Computed values

- SrAlGeH (space group P3m1, no. 156), (10-10) biaxial strain, ε = -1%: GGA-PBEsol (remark: without LO-TO splitting) highest zone-center phonon 1210 cm-1 [measured: unstrained SrAlGeH (P3m1): highest zone-centre phonon = 1250 cm⁻¹ (powder, infrared and inelastic neutron scattering)]
- Sr2Ca2Sb2S (space group I4/mmm, no. 139): GGA-PBEsol (remark: without LO-TO splitting) highest zone-center phonon 417 cm-1
- Ca2NiN2 (space group I4/mmm, no. 139), [001]–[110] shear strain: +3.6%: mBEEF largest spin moment on one atom 1.104 μB
- MgNi2O3 (space group C2/m, no. 12): vdW-DF-cx (remark: doubtful: it includes the strain energy of another functional's geometry) formation energy -1.45 eV/atom
- ZrMo2Se4Te2 (space group Cm, no. 8), (010) biaxial strain, ε = +3%: r2SCAN+rVV10 volume 24.9 Å³/atom
- Cr2Al (space group P-3m1, no. 164), parallel spins: r²SCAN magnetic moment 0.00 μB/atom
- MgZn6S6Se (space group R3m): PET-OMat-S+D3(BJ) (machine-learned potential) volume 20.3 Å³/atom
- NbCu2 (space group Immm, no. 71): r²SCAN lowest optical phonon at the zone centre (negative if imaginary) 124.0 cm⁻¹
- C10H6B2F4N4 (space group C2/m): r2SCAN+D3(BJ) electron effective mass 3.48 m_e
- PbCrF6 (space group R-3, no. 148): HSE largest spin moment on one atom 1.971 μB
- Na2PdS2 (space group Cmc21, no. 36): PET-OMat-S (machine-learned potential) bulk modulus 39 GPa
- ordered Mg0.5Zn0.5S0.5Se0.5 (space group Pm, no. 6), +1.6% biaxial strain in (001), no Poisson relaxation: N12 mean electronic relative permittivity 5.147, long-wavelength refractive index (mean over directions) 2.269
- MgRuO4 (space group I41/amd, no. 141): HSE magnetic moment 0.00 μB/atom
- CaLaAu2Pb2 (space group P-3m1, no. 164): HISS density of states within about 0.2 eV of the Fermi level 0.315 states/eV per atom
- FeCo3Zn4 (space group P4/mmm), +3% biaxial strain in the (001) plane: r²SCAN strain normal to the (001) plane -3.950 %
- SrCaS4 (space group C2/m): r²SCAN shear modulus (Hill average) 13.54 GPa, Young's modulus (Hill average) 36.99 GPa, Poisson's ratio (Hill average) 0.366, longitudinal speed of sound in a polycrystal 4.766 km/s, transverse speed of sound in a polycrystal 2.193 km/s
- CHBr3 (space group P63, no. 173), at 3 GPa: GLLB-SC electron effective mass 3.64 m_e
- Sr2Ni3ZnGa4 (space group P-4m2, no. 115): r²SCAN bulk modulus 80 GPa
- ilmenite CdTiO3, at 6 GPa: r²SCAN lattice constant a 5.219 Å, lattice constant c 14.66 Å, density 6.001 g/cm³, mean distance to the nearest neighbour 1.943 Å [measured: CdTiO3 (E2_2 (ilmenite type), R-3) at ambient pressure: a = 5.26, c = 14.94 Å; CdTiO3 (ilmenite, R-3) at ambient pressure: density = 5.8 g/cm³]
- Rb4HfTe4 (space group I-42m, no. 121): SevenNet-0+D3(BJ) (machine-learned potential) lowest optical phonon at the zone centre (negative if imaginary) 15.72 cm⁻¹
- KAlSeTe (space group Cc, no. 9): HSE volume 32.8 Å³/atom
- C5H10N2NiO8 (space group P-1, no. 2), at 2 GPa: r2SCAN+rVV10 lowest optical phonon at the zone centre (negative if imaginary) 43.03 cm⁻¹
- Fe2CuAl2Ga (space group I4/mmm): GGA-PBEsol formation energy -0.27 eV/atom
- Y2FeC2 (space group C2/m, no. 12), spin polarization neglected: r²SCAN (remark: doubtful: it includes the strain energy of another functional's geometry) energy relative to the ferromagnetic start 198.1 meV per Fe atom
- GdNiPb2 (space group P4/nmm, no. 129): PET-OMat-S (machine-learned potential) lowest optical phonon at the zone centre (negative if imaginary) -26.93 cm⁻¹
- MnV5B8 (space group C2): HSE magnetic moment 0.21 μB/atom
- Li3AsO4 (space group P-43n), -1.5% biaxial strain in the (001) plane: r²SCAN electron effective mass 0.60 m_e
- O (space group P42/mnm), at 8 GPa: rev-vdW-DF2 magnetic moment 0.97 μB/atom
- ordered Zr0.75Ti0.25O2 (space group P-43m, no. 215): HSE12 (remark: doubtful) electron effective mass 2.48 m_e
- ScInB2O6 (space group R-3, no. 148): GGA-PBEsol formation energy -2.60 eV/atom
- ordered Sr3Al0.5In0.5O (space group Fm-3m, no. 225), (001) biaxial strain, ε = +0.75%: r²SCAN density 4.134 g/cm³, mean distance to the nearest neighbour 2.807 Å, shortest distance from O to its first shell of neighbours 2.569 Å, longest distance from O to its first shell of neighbours 2.614 Å, strain normal to the (001) plane -0.976 %
- AsSe2 (space group C2/m, no. 12), at 2 GPa: PET-MAD-S 1.6+D3(BJ) (machine-learned potential) volume 23.3 Å³/atom